crystal & symmetry & case & theory & atomic volume [Å³/atom] & experiment \\
\hline
hexagonal close-packed niobium & - & no spin & r²SCAN & 18.6 & Nb (Im-3m): volume = 18.56 Å³/atom (diffraction) \\
Hg2CdSe3 & Imm2 & - & r²SCAN+rVV10 & 28.8 & - \\
Sc5Si2Te & Cmcm & - & r²SCAN+rVV10 & 20.4 & - \\
lacunar spinel AlV4S8 & F-43m & - & r²SCAN & 17.6 & - \\
WCoSi & Pnma & - & r²SCAN & 12.4 & - \\
TiTaAl6 & P4/mmm & - & r²SCAN & 15.7 & - \\
Ca3In4Sn & I4/mcm & - & r²SCAN+rVV10 & 27.6 & - \\
hafnium pentatelluride & Cmcm & - & vdW-DF3-opt2 & 33.0 & volume = 32.95 Å³/atom (diffraction) \\
franklinite (zinc ferrite) & - & - & HSE06 & 10.8 & volume = 10.74 Å³/atom (diffraction) \\
Co2GaAl & P4/mmm & - & r²SCAN & 11.5 & - \\
LiTi3O6 & C2/m & - & r²SCAN & 10.4 & - \\
NdBiO2Br2 & P4/nmm & - & r²SCAN & 22.0 & - \\
NdMgBi2 & P4/nmm & no spin & r²SCAN+rVV10 & 28.8 & - \\
Cs2TiO3 & Cmcm & - & HSE06 & 19.9 & - \\
La2Sb & I4/mmm & - & r²SCAN+rVV10 & 32.5 & volume = 32.32 Å³/atom (diffraction) \\
LiMn3O6 & Cm & - & r²SCAN & 9.5 & - \\
Ba2Rh2Sn & C2/c & - & r²SCAN+rVV10 & 26.1 & - \\
gallium arsenide & I4/mmm & - & r²SCAN & 20.0 & GaAs (F-43m): volume = 22.59 Å³/atom (diffraction) \\
Y4AlSe3 & Pm-3m & - & r²SCAN & 24.8 & - \\
α-quartz-type beryllium fluoride & - & - & r²SCAN+U & 10.8 & volume = 11.21 Å³/atom (100 K, diffraction) \\
V3CP & Cmcm & - & r²SCAN & 11.2 & - \\
NbV3O8 & Cmmm & - & r²SCAN+U & 10.4 & - \\
Y2AgAl3 & Cm & - & PBEsol & 20.8 & - \\
lithium chromate(V) & Pmn21 & - & r²SCAN+U & 10.4 & - \\